A free-standing 2D crystal of InS (-2.4% uniaxial strain along the shortest lattice vector) was studied in HSE06, where its calculated smallest direct gap equals 3.107 eV. Within HSE06, TiZrHf2O8 [C222] ((001) plane strained biaxially by +0.5%) is found to have a calculated smallest direct gap of 4.650 eV. Within HSE06@PBE, Ca3SiSe [Imma] ((001) plane strained biaxially by -2%) is found to have a calculated smallest direct gap of 0.908 eV. Within HSE06, Ga2InAlO6 [R3] is found to have a calculated smallest direct gap of 4.625 eV. ordered AlSe0.625S0.375 [P3m1] (at the lattice parameters of Ga8Se5S3) was studied in r2SCAN+D3(BJ), where its calculated smallest direct gap equals 2.654 eV. ordered Hf0.5Zr0.5S2 [P21/m] was studied in HSE06@PBE, where its calculated smallest direct gap equals 2.125 eV. hexagonal LiI ((0001) plane strained biaxially by -1.5%) was studied in GLLB-SC, where its calculated smallest direct gap equals 7.352 eV. Measurements on LiI (P63mc) find an optical gap of 6.12 eV (film, exciton spectrum). ordered Sn0.25Si0.75 [P-4m2] ((001) in-plane biaxial strain of +3%, no out-of-plane cell relaxation) was studied in PBE, where its calculated smallest direct gap equals 0.418 eV. Within r²SCAN, Al4PSbAs2 [I-4] (+2.4% biaxial strain in the (110) plane, other dimensions held) is found to have a calculated smallest direct gap of 1.350 eV. MoWS3Te [P21/m] was studied in HSE06, where its calculated smallest direct gap equals 1.667 eV. Within HSE06@PBE, WO3 [P-421m] is found to have a calculated smallest direct gap of 2.772 eV. Experiment gives WO3 (P21/c) a smallest direct gap of 3.5 eV (direct optical gap, photoelectrochemical). Cd3SSe2 [R3] ((0001) plane strained biaxially by +2%) was studied in r²SCAN, where its calculated smallest direct gap equals 1.159 eV. ordered Hf0.25Zr0.75Se2 [I-42m] was studied in PBEsol, where its calculated smallest direct gap equals 0.678 eV. 3C-GeC was studied in r2SCAN+rVV10, where its calculated smallest direct gap equals 3.733 eV. Within PBE0, ordered Sc0.5In0.5N [R-3m] is found to have a calculated smallest direct gap of 4.123 eV. rutile-type FeF2 ((001) plane strained biaxially by -1%) was studied in PBEsol, where its calculated smallest direct gap equals 0.316 eV. Within optB88-vdW, SnHfS4 [P-3m1] ([11-20] axis strained uniaxially by -0.8%) is found to have a calculated smallest direct gap of 1.731 eV. tetragonal BaTiO3 [P4mm] (+1.6% uniaxial strain along [001]) was studied in GW (G0W0 from PBE), where its calculated smallest direct gap equals 3.991 eV. In the lab, unstrained BaTiO3 (tetragonal, P4mm) shows a smallest direct gap of 3.05 eV (single crystal, 298 K, from k^2 extrapolation, optical absorption edge). Within GLLB-SC, SiO2 [I41/amd] is found to have a calculated smallest direct gap of 10.27 eV. As measured, SiO2 (P42/mnm) has an optical gap of 8.75 eV (single crystal, 290 K, optical absorption threshold). ordered W0.75Mo0.25Se2 [P-6m2] ([1-100] axis strained uniaxially by +1.5%) was studied in HSE06@PBE, where its calculated smallest direct gap equals 1.827 eV. Within r2SCAN+D4, Li3SbS3 [R3c] is found to have a calculated smallest direct gap of 2.899 eV. Within HSE03, Ti2SnPb3O9 [P4mm] is found to have a calculated smallest direct gap of 3.143 eV. Ge2SbBiTe5 [P3m1] was studied in rev-vdW-DF2, where its calculated smallest direct gap equals 0.417 eV. Within PBEsol0, InAl3P4 [P3m1] (+3% biaxial strain in the (11-20) plane) is found to have a calculated smallest direct gap of 2.726 eV. Sn2SrPbO6 [Fm-3m] was studied in PBEsol, where its calculated smallest direct gap equals 0.914 eV. Within PBEsol+D3, ordered AlSe0.75S0.25 [P3m1] (at the lattice parameters of Ga4Se3S) is found to have a calculated smallest direct gap of 1.693 eV. Within HSE06, ordered Ge0.8125Si0.1875 [P3m1] is found to have a calculated smallest direct gap of 0.751 eV. Within rSCAN, MgZn4O5 [Cm] is found to have a calculated smallest direct gap of 1.602 eV. Measurements on Zn0.8Mg0.2O (alloy, Fm-3m) find a smallest direct gap of 4.73 eV (film, abstract says band gap). Within r²SCAN, Ge2SSe [Amm2] is found to have a calculated smallest direct gap of 1.079 eV. When Ge2SSe (alloy, Pnma) is measured, the smallest direct gap is 1.38 eV (polarised absorption and photoreflectance). GaN [P63/mmc] was studied in PBE+D3(BJ)-ATM, where its calculated smallest direct gap equals 1.339 eV. As measured, GaN (P63mc) has a band gap of 3.4 eV (bulk). ZnSiN2 [R3m] (+0.8% biaxial strain in the (0001) plane) was studied in PBE0@PBE, where its calculated smallest direct gap equals 2.636 eV. Te3MoO12 [P4] (at the lattice parameters of W3MoO12) was studied in HSE06, where its calculated smallest direct gap equals 1.845 eV.